Compound; Symmetry; Case; Theory; Remark; Result; experiment
SnGeSi2O8; C2; +1.5% biaxial strain in the (001) plane; PET-MAD-S 1.6 (machine-learned potential); -; volume 15.6 Å^3/atom; -
InGaZnO4; R3m, No. 160; (0001) in-plane biaxial strain of +2.4%; DFT-PBEsol; without LO-TO splitting; highest phonon wavenumber at q = 0 (without LO–TO splitting) 624 cm⁻¹; -
Zr2AgCuSi4; P-4m2, No. 115; uniaxial strain ∥ [110]: +1%; DFT-PBEsol; -; "electronic DOS in a window of about ±0.2 eV centered on the Fermi energy 0.400 states/eV per atom; strain energy 1.199 meV per atom; σ (uniaxial, tension positive) 2.363 GPa"; -
TaVO5; P2_1/m, No. 11; (100) in-plane biaxial strain of +2%; DFT-PBE; -; "cell parameter a 3.916 Å; lattice constant b 3.821 Å; c 12.74 Å; mass per unit volume 5.432 g/cm³; mean nearest-neighbour (NN) spacing 1.831 Å; minimum first-shell coordination distance d_min of V 1.608 Å"; -
tetragonal chalcocite (Cu2S); -; uniaxial strain ∥ [110]: -1%; PBE0; -; calculated smallest direct gap 2.583 eV; Cu2S (γ (chalcocite), P21/c): smallest direct gap = 1.83 eV (film, 300 K, transmission and reflection)
CdHgO2; P4/mmm, No. 123; uniaxial strain ∥ [100]: +2.25%; DFT-PBEsol; -; calculated bandgap 0.00 eV; -
CdZn4S5; R3m; -; DFT-PBE; -; volume 21.3 Å^3/atom; -
SnSi3O8; P2/m, No. 10; -; PET-OMAD-S (machine-learned potential); -; volume 8.9 Å^3/atom; -
Nb2O5; Pmmn, No. 59; -; r2SCAN+rVV10; -; volume 13.9 Å^3/atom; Nb2O5 (C2/c): volume = 11.91 Å³/atom (diffraction)
Cd2ZnS2Se; I-4m2, No. 119; -; DFT-HSE06; -; calculated bandgap 2.12 eV; -
Cd2Mg2S3Se; Cm; -; DFT-PBEsol; -; electron band mass 0.17 m_e; -
Sb; Cmmm; -; revPBE; -; electronic DOS in a window of about ±0.4 eV centered on the Fermi energy 0.531 states/eV per atom; -
ZnCd2F2Br4; P4/mmm, No. 123; -; DFT-r2SCAN; -; E − E(I4/mmm ordering) -30.43 meV per atom; -
Sc4AlGaN6; C2/m, No. 12; (001) in-plane biaxial strain of +0.8%; DFT-PBEsol; -; volume 10.6 Å^3/atom; -
SiSe2; P-3m1, No. 164; -; DFT-HSE06; -; calculated bandgap 1.01 eV; SiSe2 (phase not stated): band gap = 2.4 eV
Cu2CoSnSe4; Fmm2; -; DFT-PBEsol; -; "electronic DOS in a window of about ±0.4 eV centered on the Fermi energy 0.492 states/eV per atom; highest spin moment of any atom 1.789 Bohr magnetons"; -
K4CdP2; R-3m; -; DFT-r2SCAN; -; volume 36.1 Å^3/atom; -
gamma-TiCu; P4/nmm; -; EAM (force field); -; energy relative to the CuPt-type phase -29.03 meV per atom; -
SrHf7; Pmm2, No. 25; -; DFT-PBE; -; volume 24.2 Å^3/atom; -
cubic PbTiO3; Pm-3m, No. 221; initial space group: Pm-3m; DFT-HSE06; -; calculated bandgap 2.65 eV; -
GaBSb2; R3m, No. 160; -; LDA (VWN); -; calculated bandgap 0.00 eV; -
Rb2PtF6; P-3m1, No. 164; constrained to the K2PtF6 lattice; DFT-PBE; -; calculated bandgap 2.62 eV; -
TaNb6N7; R-3, No. 148; -; DFT-r2SCAN; doubtful: it includes the strain energy of another functional's geometry; ΔEf -1.11 eV per atom; -
BN; -; free-standing 2D crystal; r2SCAN+D3(BJ); without LO-TO splitting; highest phonon wavenumber at q = 0 (without LO–TO splitting) 1365 cm⁻¹; -
MnRu2Al; I4/mmm, No. 139; (001) in-plane biaxial strain of -2%; r2SCAN+rVV10; -; "electronic DOS in a window of about ±0.4 eV centered on the Fermi energy 0.436 states/eV per atom; highest spin moment of any atom 2.792 Bohr magnetons"; -
Cu2InAlO4; P-3m1, No. 164; (0001) in-plane biaxial strain of +1.6%; DFT-PBEsol; -; "cell parameter a 3.118 Å; c 11.45 Å; mass per unit volume 5.737 g/cm³; mean nearest-neighbour (NN) spacing 1.895 Å; minimum first-shell coordination distance d_min of Al 2.007 Å; distance from aluminum to the furthest atom in its first coordination sphere 2.007 Å"; -
PbGe; P6_3mc, No. 186; under biaxial strain of +1.5% in the (11-20) plane, other dimensions fixed; PET-OMAD-S (machine-learned potential); -; "strain energy 3.336 meV per atom; average of the two in-plane principal stresses (tension taken as positive) 1.161 GPa"; -
α-Al2S3; -; (0001) in-plane biaxial strain of +2%; DFT-PBE; -; calculated smallest direct gap 3.244 eV; unstrained Al2S3 (P61): band gap = 4.1 eV
Ge5Si3; P3m1, No. 156; under uniaxial strain of -2.4% in the [11-20] direction, other dimensions fixed; Tersoff (force field); -; "strain energy 6.466 meV per atom; σ (uniaxial, tension positive) -4.032 GPa"; -
Sn2GeS3; P-3m1, No. 164; -; PET-MAD-S 1.6 (machine-learned potential); -; lowest optical phonon frequency at Γ (imaginary shown as negative) -96.35 cm⁻¹; -
Pb2SeTe; R-3m, No. 166; -; AM05; -; lowest optical phonon frequency at Γ (imaginary shown as negative) 43.76 cm⁻¹; -
Cu3Ni; Pm-3m, No. 221; -; DFT-PBE; doubtful; average vF 4.891 10⁵ m/s; -